First-principles data

formula & symmetry & case & theory & remark & volume [Å³ per atom] & expt. \\
\hline
OsCl$_4$ & #65 & +2% equibiaxial strain in (001) & rev-vdW-DF2 & - & 24.0 & - \\
Hf$_4$RuAg$_3$ & #123 & - & PET-OMat-S (machine-learned potential) & - & 19.1 & - \\
Fe$_5$Ge$_2$ & #72 & - & DFT-r2SCAN & doubtful: it relaxed to a cell whose proportions differ from the given one's by over 8% & 12.8 & - \\
V11Co & Immm & - & MEAM (force field) & - & 13.5 & - \\
CdAlSbS & #160 & - & DFT-PBEsol & - & 26.8 & - \\
LaNiCuSi$_2$ & #129 & +1% equibiaxial strain in (001) & DFT-r2SCAN & - & 16.7 & - \\
PrAlH$_6$ & #166 & - & DFT-r2SCAN & - & 9.1 & - \\
ordered RhIn$_{0.25}$Al$_{0.75}$ & #123 & -2% equibiaxial strain in (001) & DFT-PBEsol & - & 13.8 & - \\
KAuTeSe$_2$ & #15 & - & PBEsol+D3 & - & 26.9 & - \\
ordered Si$_{2.5}$Ge$_{1.5}$C & #8 & - & GFN1-xTB (tight binding) & - & 17.8 & - \\
HgZn$_4$S$_2$Te$_3$ & #8 & - & DFT-r2SCAN & - & 25.9 & - \\
Fe$_2$AlGe & #42 & ferromagnetic & DFT-PBEsol & - & 11.4 & - \\
CaIrAl$_4$Si$_2$ & #123 & - & DFT-r2SCAN & - & 17.9 & - \\
Co$_5$Pt$_6$ & #71 & - & HSEsol & doubtful: it relaxed to a cell whose proportions differ from the given one's by over 8% & 14.1 & - \\
Cd$_6$LaSc & #123 & +1.6% equibiaxial strain in (001) & PET-OMAD-S (machine-learned potential) & - & 22.7 & - \\
Pb7S2SeTe4 & R3m & - & DFT-PBEsol & - & 30.3 & - \\
Ge$_2$HfZrO$_6$ & #6 & - & MACE-MPA-0 (machine-learned potential) & - & 14.8 & - \\
beta1-Cu3Al & Fm-3m & +0.5% uniaxial strain along [111] & DFT-r2SCAN & - & 12.1 & - \\
Zr$_2$Ti$_4$GeAs$_2$ & #38 & - & DFT-r2SCAN & - & 17.7 & - \\
CuGaSnSe$_4$ & #82 & -2% equibiaxial strain in (001) & PET-OMat-S (machine-learned potential) & - & 25.4 & - \\
Ga$_5$Al$_2$Sb$_7$ & #119 & uniaxial strain ∥ [001]: +2.4% & PET-MAD-S 1.6+D3(BJ) (machine-learned potential) & - & 28.8 & - \\
CuO2 & P42/mnm & - & DFT (LDA) & - & 9.1 & CuO2 (Fmmm): volume = 18.93 Å³/atom (diffraction) \\
Fe$_9$Co$_2$Ni & #123 & - & DFT-r2SCAN & - & 11.5 & - \\
ZrWCrC & #187 & - & PET-OMat-S (machine-learned potential) & - & 13.8 & - \\
ordered Zr$_{0.25}$Ti$_{1.75}$N & #38 & uniaxial strain ∥ [100]: +2.4% & DFT-r2SCAN & - & 13.0 & - \\
Cu7Ag & P-6m2 & +1.5% biaxial strain in the (10-10) plane & DFT-PBEsol & - & 12.2 & - \\
AlAsO$_4$ & #5 & - & DFT-r2SCAN & - & 14.8 & AlAsO4 (P3121): volume = 13.68 Å³/atom (diffraction) \\
CoSn$_2$ & #140 & uniaxial strain ∥ [100]: +1% & DFT-r2SCAN & - & 18.2 & unstrained CoSn2 (I4/mcm): volume = 18.42 Å³/atom (diffraction) \\
S & I4/mmm & at 3 GPa & DFT (LDA) & - & 18.9 & S (Fddd) at ambient pressure: volume = 25.52 Å³/atom (diffraction) \\
NiCo2Ir2ZnGa2 & P4mm & - & HISS & doubtful & 12.9 & - \\
NiPt2 & Cmmm & - & DFT-r2SCAN & doubtful: two programs disagree under PBEsol & 14.0 & - \\
CsHTe & P21/m & at 0.5 GPa & DFT-r2SCAN & - & 36.8 & - \\